Crystal, Symmetry, Case, expt., Method, Remark, Result
tetragonal Ti8N5, "P-4m2, #115", "+1.5% equibiaxial strain in (100), other strain components zero", -, GFN1-xTB (tight binding), -, E_strain 7.043 meV/atom; average in-plane stress (σxx + σyy)/2 (tensile > 0) 6.029 GPa
beta-tin nitride, "P63/m, #176", -, "Sn3N4 (γ, spinel, Fd-3m): band gap 1.6 eV (direct, approximate)", HSE06@PBE, -, computed energy band gap 1.30 eV
RuNiAl2, P4/mmm, +1% biaxial strain in the (110) plane, -, DFT-PBE, -, DOS within ~0.2 eV of EF 0.356 states/eV per atom; mean carrier speed at the Fermi energy 5.243 10⁵ m/s
CaC2-type LuC2, I4/mmm, -, -, DFT-PBEsol, -, DOS within ~0.2 eV of EF 0.225 states/eV per atom; mean carrier speed at the Fermi energy 10.29 10⁵ m/s
orthorhombic ordered Ta0.5Nb0.5HfGe2, "Pmmm, #47", using the TaHf2NbSi4 cell parameters, -, DFT-r2SCAN, -, computed energy band gap 0.00 eV
SnSi2, I4/mmm, -, -, DFT-r2SCAN, -, ΔEf 0.57 eV/atom
trigonal RuCoNiSi6, "P3m1, #156", +1.5% equibiaxial strain in (0001), -, DFT (LDA), -, unit-cell parameter a 3.852 angstrom; lattice parameter c 9.360 angstrom; density 5.345 g/cc; avg. NN distance rNN 2.311 angstrom; distance from ruthenium to the closest atom in its first coordination shell 2.375 angstrom; maximum first-shell bond length around ruthenium 2.466 angstrom
layered perovskite Sr2RuO4, I4/mmm, -3% biaxial strain in the (001) plane, -, CHGNet 0.3.0 (machine-learned potential), -, E_strain 19.86 meV/atom; average in-plane stress (σxx + σyy)/2 (tensile > 0) -9.022 GPa
BaMnPSb, I4/mmm, -, -, DFT-PBEsol, -, computed energy band gap 0.00 eV
CuAu-ordered Ga0.5Al0.5As, "P-4m2, #115", [100] axis strained uniaxially by -1.5%, -, GFN1-xTB (tight binding), -, E_strain 1.321 meV/atom; stress along the uniaxial loading direction (positive for tension) -1.253 GPa
hexagonal GaAs (gallium arsenide), "P63/mmc, #194", -, GaAs (F-43m): volume 22.59 Å³/atom (diffraction), GFN1-xTB (tight binding), -, atomic volume 19.8 A^3/atom
rhombohedral NiFe, "R-3m, #166", -, NiFe (P4/mmm): volume 11.49 Å³/atom (diffraction), PET-OMat-S (machine-learned potential), -, atomic volume 11.2 A^3/atom
tetragonal HfMoC2, "P4/mmm, #123", -, -, DFT-PBE, -, DOS within ~0.2 eV of EF 0.397 states/eV per atom; mean carrier speed at the Fermi energy 6.711 10⁵ m/s
rhombohedral InTe (indium monotelluride), "R3m, #160", -, InTe (Fm-3m): volume 29.22 Å³/atom (diffraction), DFT (LDA), -, atomic volume 34.2 A^3/atom
t-zirconia, -, +1.2% equibiaxial strain in (001), "ZrO2 (tetragonal, P42/nmc): smallest direct gap 5.87 eV (film, nanostructure, 5 nm layers in Al2O3 nanolaminate, Al2O3 absorption subtracted, optical transmission and reflection)", HSE06@PBE, -, computed minimum vertical band gap 5.963 eV
tetragonal LuYAl2O6, "P4/mmm, #123", -, -, MACE-MPA-0 (machine-learned potential), -, B0 197 GPa
monoclinic CaMn2O4, "C2/c, #15", -, "CaMn2O4 (marokite, Pbcm): density 4.63 g/cm³ (calculated from X-ray cell)", DFT-PBE, -, unit-cell parameter a 6.861 angstrom; length of lattice vector b 9.100 angstrom; lattice parameter c 6.439 angstrom; density 4.177 g/cc; avg. NN distance rNN 1.963 angstrom; lattice parameter β (conventional cell) 122.2 °
h-boron nitride, "P63/mmc, #194", "+2% equibiaxial strain in (0001), other strain components zero", "BN (hexagonal (layered), P63/mmc): smallest direct gap 6.42 eV (film, 300 K, photocurrent excitation spectroscopy)", BLYP, -, computed minimum vertical band gap 3.417 eV
cubic LaB6 (lanthanum hexaboride), "Pm-3m, #221", under an applied pressure of 2.5 GPa, "LaB6 (Pm-3m) at ambient pressure: density 4.76 g/cm³; LaB6 (cubic, CsCl type, Pm-3m) at ambient pressure: a = 4.153 Å", DFT-PBEsol, -, unit-cell parameter a 4.112 angstrom; density 4.866 g/cc; avg. NN distance rNN 1.837 angstrom
hexagonal BiTeCl (bismuth tellurochloride), "P63mc, #186", +2% equibiaxial strain in (0001), -, PET-MAD-S 1.6+D3(BJ) (machine-learned potential), -, lowest optical phonon frequency at Γ (imaginary shown as negative) 20.61 cm⁻¹
monoclinic ordered Ge0.125Si0.875, "Pm, #6", -, -, GFN1-xTB (tight binding), -, computed energy band gap 0.32 eV
rhombohedral TlSbTe2 (thallium antimony telluride), "R-3m, #166", -, -, DFT-PBE, without LO-TO splitting, highest Γ-point phonon frequency 130 cm⁻¹
HfTi7Si8, Pm, -1% uniaxial strain along [010], -, DFT-r2SCAN, -, atomic volume 15.0 A^3/atom
rhombohedral TlBiS2 (thallium bismuth sulfide), "R-3m, #166", under an applied pressure of 2 GPa, TlBiS2 (R-3m) at ambient pressure: melting point 1013 K, DFT-r2SCAN, -, melting temperature 1227 K
orthorhombic ordered W0.25Mo0.75Se2, "Imm2, #44", -0.8% equibiaxial strain in (010), -, PBE+D3(BJ), -, computed energy band gap 0.78 eV
hexagonal BiGaO3, "P63/mmc, #194", -, -, mBJ, -, computed minimum vertical band gap 3.049 eV
Pt2LiIn, P4/mmm, -, -, DFT-PBEsol, -, ΔEf -0.59 eV/atom
spinel cobalt rhodite, -, -, "ordered moment 3.11 μB (for Co, at 4 K, by neutron diffraction, on a powder)", mBJ, -, maximum site-projected spin moment 2.744 Bohr magnetons
orthorhombic Si2CN4, "Aea2, #41", +1.2% equibiaxial strain in (001), -, PBE+D3(BJ), -, CBM effective mass 1.01 m_0
tetragonal KZnBi, "P4/nmm, #129", -, -, HSEsol, -, computed energy band gap 0.00 eV
Ta2O5, I4/mmm, at 2 GPa, Ta2O5 (Pmmm) at ambient pressure: volume 12.73 Å³/atom (diffraction), DFT-PBEsol, -, atomic volume 18.6 A^3/atom
MgHgS2, P-4m2, -, -, PBEsol+D3(BJ), -, ΔEf -0.88 eV/atom